DFT results

According to r2SCAN, HoYO2Te in P21/m has a V/N of 20 Å³/atom.

At the r2SCAN level, rhombohedral Na2HgC2O6 in R-3 shows a V/N of 12 Å³/atom.

According to r2SCAN, tetragonal Ba2Pd4AuSb3 (barium palladium gold antimonide) in P-4m2 has a V/N of 24 Å³/atom.

At the r2SCAN level, monoclinic Ti2TeS2 in P2_1/m shows a V/N of 20 Å³/atom.

At the r2SCAN level, triclinic LiPu4F10 (lithium plutonium fluoride) in P-1 shows a V/N of 15 Å³/atom.

At the r2SCAN+U level, trigonal TlCrS2O8 in P-3 shows a V/N of 14 Å³/atom.

Experimentally, HoNi2P2 (I4/mmm) has a volume of 13.83 Å³/atom (diffraction). At the r2SCAN level, HoNi2P2 in I4/mmm shows a V/N of 14 Å³/atom.

At the r2SCAN level, monoclinic Mg-Ag-Sn compound Mg2Ag8Sn in C2/m shows a V/N of 18 Å³/atom.

According to r2SCAN, tetragonal Rh-Cr-Ga compound Rh2CrGa in I4/mmm has a V/N of 14 Å³/atom.

At the r2SCAN+rVV10 level, orthorhombic Pd2S3 (palladium sulfide) in Cmcm shows a V/N of 20 Å³/atom.

At the r2SCAN+rVV10 level, hexagonal YHBrCl in P-6m2 shows a V/N of 21 Å³/atom.

According to r2SCAN+rVV10, triclinic C11H11CuN3O8 in P-1 has a V/N of 10 Å³/atom.